Computed values

Within DFT (PBEsol), SnCSi₂O₈ (space group C2, #5) (-0.75% isotropic strain within the (001) plane) is found to have an electron effective mass m* of 0.67 m0. fluorite-type lutetium dihydride (space group Fm3̄m, #225) was studied in DFT (PBEsol) (remark: without LO-TO splitting), where its highest Γ-point phonon frequency equals 1206 cm-1. Experiment gives LuH2 (Fm-3m) a highest zone-centre phonon of 1200 cm⁻¹ (powder, Raman spectroscopy). BaSrTi₂O₆ (BST50) (space group Amm2, #38) (-1.5% axial strain in the [001] direction) was studied in DFT (PBE), where its cell parameter a equals 3.970 angstrom, its lattice constant b equals 7.949 angstrom, its lattice constant c equals 8.130 angstrom, its volumetric mass density equals 5.394 g/cc, its average nearest-neighbor distance equals 2.084 angstrom and its smallest first-neighbour distance of strontium equals 2.713 angstrom. Within DFT (PBE), Ti₄Pt₃NiSi₈ (space group Pm, #6) (+2% strain along the [001] axis, no transverse cell relaxation) is found to have an average nearest-neighbor distance of 2.456 angstrom, a smallest first-neighbour distance of platinum of 2.423 angstrom and a maximum first-shell Pt–neighbour separation r_max of 2.945 angstrom. 4H-silicon carbide (+1.6% isotropic strain within the (0001) plane) was studied in PET-MAD-S 1.6 (machine-learned potential), where its E(ε) − E(0) equals 8.870 meV atom⁻¹ and its average in-plane normal stress (+ tensile, − compressive) equals 8.353 GPa. Within DFT (PBEsol), a 2D sheet of SnO (tin monoxide) is found to have a CBM depth below vacuum of 2.55 eV. Within DFT (PBE), CaBeCoGe₂ (space group P4/nmm, #129) is found to have a cell parameter a of 4.040 angstrom and a lattice constant c of 9.841 angstrom. Be₅ZnO₆ (space group Cm, #8) was studied in MACE-MPA-0 (machine-learned potential), where its lowest optical phonon frequency at Γ (imaginary shown as negative) equals 133.8 cm-1. Within MACE-MPA-0 (machine-learned potential), NaLiFe4O6 (space group P-3m1) is found to have a volume of 10.7 Å^3/atom. Within PBE+D3(BJ), CuIn (space group P4/mmm, #123) (initial structure: P4/mmm) (remark: doubtful: it includes the strain energy of another functional's geometry) is found to have a formation energy from the elements of 0.17 eV/atom. Mg₂CdZnO₄ (space group P4/mmm, #123) was studied in MACE-MPA-0 (machine-learned potential), where its lowest optical phonon frequency at Γ (imaginary shown as negative) equals 100.4 cm-1. Within DFT (PBE), a sheet of Ge2TeSe (+2% uniaxial strain along a shortest lattice vector) is found to have a cell parameter a of 4.188 angstrom, a lattice constant b of 4.315 angstrom, an average nearest-neighbor distance of 2.626 angstrom, a thickness excluding van der Waals radii of 2.826 angstrom, a smallest first-neighbour distance of selenium of 2.524 angstrom and a maximum first-shell Se–neighbour separation r_max of 2.708 angstrom.